HfZrSi (Ima2) was studied in DFT-PBEsol, where its volume equals 18.5 Å³ per atom.

Within DFT-r2SCAN, HfNbCSn (P-6m2) is found to have a volume of 16.5 Å³ per atom.

Pd₅Sn₇ (I4mm) was studied in HSE03, where its volume equals 21.0 Å³ per atom.

β-CoGa was studied in DFT (LDA), where its volume equals 11.1 Å³ per atom. As measured, it has a volume of 11.92 Å³/atom (diffraction).

Rh₂IrSb (I4/mmm) was studied in DFT-HSE06, where its volume equals 15.0 Å³ per atom.

Within DFT-HSE06, Ba₂Rh₂Zn (R3̄m) ((0001)-plane biaxial strain: -2.4%) is found to have a volume of 32.2 Å³ per atom.

Within DFT-PBEsol, Cs₂KInBr₄ (P2/m) (under an applied pressure of 6 GPa) is found to have a volume of 31.4 Å³ per atom.

Within vdW-DF3-opt1, Ca2La2Zn (Cmcm) is found to have a volume of 31.7 Å³ per atom.

Cs₂Li₄Br₃Cl₃ (I222) was studied in DFT-HSE06, where its volume equals 28.0 Å³ per atom.

Y₂NiZnSi₂ (Pmm2) was studied in DFT-PBEsol, where its volume equals 18.4 Å³ per atom.

ScZn₂ (P6/mmm) ((0001)-plane biaxial strain: -1%) was studied in OFR2, where its volume equals 16.6 Å³ per atom.

Within SCAN, Ga₂AlP₂As (I4̄m2) (under an applied pressure of 3 GPa) is found to have a volume of 20.6 Å³ per atom.

Within DFT-r2SCAN, Sr₂TaNbF₁₄ (Pm) ((001)-plane biaxial strain: +0.75%) is found to have a volume of 13.2 Å³ per atom.

Within OFR2, TiMo₃ (Fm3̄m) is found to have a volume of 15.4 Å³ per atom.

ZrHfGe2Sb2 (P4mm) was studied in rev-vdW-DF2, where its volume equals 21.5 Å³ per atom.

Within DFT-HSE06, ordered Ga₀.₂₅Al₀.₇₅As (P3̄m1) is found to have a volume of 18.3 Å³ per atom.

Within DFT-PBEsol, MgScPtRh (F4̄3m) is found to have a volume of 15.7 Å³ per atom.

Within DFT (LDA), Pb4GeSn3 (Amm2) is found to have a volume of 35.5 Å³ per atom.

Ba₂AgSb (Fm3̄m) was studied in DFT (LDA), where its volume equals 32.9 Å³ per atom.

Within DFT-r2SCAN, La₂PtSi₂Ge (Pmm2) is found to have a volume of 22.5 Å³ per atom.

Within r2SCAN+D3(BJ), CsKCd₂OSe₂ (Cm) is found to have a volume of 27.0 Å³ per atom.

Within DFT-r2SCAN, Cd₃HgS₂Te₂ (P3m1) (uniaxial strain ∥ [0001]: +2%) is found to have a volume of 30.4 Å³ per atom.

Within r2SCAN+D4, In₂Ga₂SSe₃ (Pm) ((001)-plane biaxial strain: -2%) is found to have a volume of 25.7 Å³ per atom.

Within B3LYP, Li₂SiSe₃ (Imm2) is found to have a volume of 23.5 Å³ per atom.